WS3 (P4/nmm) / HSE06 (remark: doubtful: the step to a band edge, which was taken from another method's bands, may not hold here) / computed band gap: 0.00 eV
Pb3Nb2O8 (C2) / HSE06 / computed band gap: 4.08 eV; vs measured: Pb3Nb2O8 (phase not stated): band gap 2.72 eV
Ge3C (P3m1) / rev-vdW-DF2 / computed band gap: 0.00 eV
W2MoO9 (Cmmm) / HSE06@PBE / computed band gap: 1.86 eV
LiHF2 (R-3m) / HSE06@PBE / computed band gap: 10.54 eV
CrMoN2 (P-3m1), P-3m1 configuration, 25% heteroatomic pairs / PBE / computed band gap: 0.00 eV
MgZnO2 (P3m1), (10-10) in-plane biaxial strain of +2%, no out-of-plane cell relaxation / GLLB-SC / computed band gap: 3.71 eV; vs measured: MgZnO2 (alloy, P63mc): band gap 4.5 eV (film)
δ-MgB2H8, (100) in-plane biaxial strain of +1%, no out-of-plane cell relaxation / HSE06@PBE / computed band gap: 6.67 eV
CaCl2 (P42/mnm) / GW (G0W0 from LDA) / computed band gap: 8.14 eV; vs measured: CaCl2 (Pnnm): band gap 10.5 eV (single crystal, XPS and quantum yield)
LiLaSn2O6 (P4/mmm) / PBEsol / computed band gap: 1.68 eV
In2NBr (R3m), at 2 GPa / PBEsol / computed band gap: 0.52 eV
CdHg3STe3 (Pmm2) / LDA / computed band gap: 0.00 eV
MoSeTe (R3m), (0001) in-plane biaxial strain of +1.2% / HSE06@PBE / computed band gap: 0.89 eV
rock-salt SrO, at 10 GPa / B3LYP / computed band gap: 5.25 eV; vs measured: SrO (rock-salt, Fm-3m) at ambient pressure: band gap 5.9 eV
LiLaCdP2 (Pmmm), at 2.5 GPa / PBE / computed band gap: 0.00 eV
InGa5P6 (Cm) / PBE0@PBE / computed band gap: 2.60 eV
Sc4GaN5 (R3m) / LDA / computed band gap: 2.43 eV
C54-TiSi2, uniaxial strain ∥ [001]: -1.5%, transverse dimensions constant / PBE / computed band gap: 0.00 eV; vs measured: unstrained TiSi2 (Fddd): band gap 0 eV (a metal, no gap)
BiSbSe2Te (R3m) / HSE06 / computed band gap: 0.69 eV; vs measured: BiSbSe2Te (alloy, R-3m): band gap 0.16 eV (300 K, onset of infrared transmittance)
ZrVSiGe (Pmm2) / PBEsol / computed band gap: 0.00 eV
WCrSe4 (P-6m2), applied [1-100]–[0001] shear of +4.5% / LDA / computed band gap: 0.33 eV
Pb3SSeTe (P3m1) / PBEsol / computed band gap: 0.34 eV
TiZr2O6 (Immm), at 10 GPa / PBE / computed band gap: 1.96 eV
CuFeCoAu (Pmm2), (001) in-plane biaxial strain of -0.8% / PBE / computed band gap: 0.00 eV